Computed values

According to PBE, As4 P4 Sc11 V1 (P4/m, #83) has a cell length a of 10.11 angstrom and a lattice constant c of 3.812 angstrom.
According to HSE06@PBE, 8H-carborundum has a calculated direct gap Eg,dir of 3.907 eV. As measured, SiC (3C, F-43m) has a smallest direct gap of 6.0 eV (298 K).
According to PET-OMat-S (machine-learned potential), CrNiSb (P-62m) (-0.5% biaxial strain in the (0001) plane) has a mean atomic volume of 16.2 Å³/atom.
According to MACE-MPA-0 (machine-learned potential), Hf1 Mo1 N4 Ti2 (P4/mmm, #123) has a polycrystalline shear modulus in the Voigt-Reuss-Hill approximation of 102.2 GPa, a Young's modulus E in the Hill approximation of 270.5 GPa, a C11 of 439.7 GPa, a C12 of 243.4 GPa, a C13 of 134.7 GPa and a C33 of 403.4 GPa.
According to MACE-MPA-0 (machine-learned potential), C2 Ge1 O6 (C2, #5) has a bulk modulus B of 118 GPa.
According to PBEsol, CdSnO3 (cadmium metastannate) (R32, #155) (lattice parameters set to ZnSnO3 values) has a mean nearest-neighbor separation of 2.037 angstrom and a mean Cd-site bond distance (CN = 6) of 2.207 angstrom.
At the PBE level, Co (cobalt metal) (Fm-3m, #225) shows a bulk modulus B of 215 GPa. Experiment gives Co (Fm-3m) a bulk modulus of 182 GPa (300 K).
At the r²SCAN+D3(BJ) level, AuI (P42/ncm) shows a cell length a of 4.301 angstrom and a mass density of 8.309 g/cm^3. Experiment gives AuI (P42/ncm) a = 4.355, c = 13.709 Å (295 K, synchrotron powder XRD) and a density of 8.25 g/cm³ (293 K, pycnometry).